Simulation summary

Q: What does PW91 give for Ruddlesden-Popper Ba2ZrO4 [I4/mmm]?
A: The average volume per atom is 17.3 A^3/atom.
In the lab, it shows a volume of 17.16 Å³/atom (diffraction).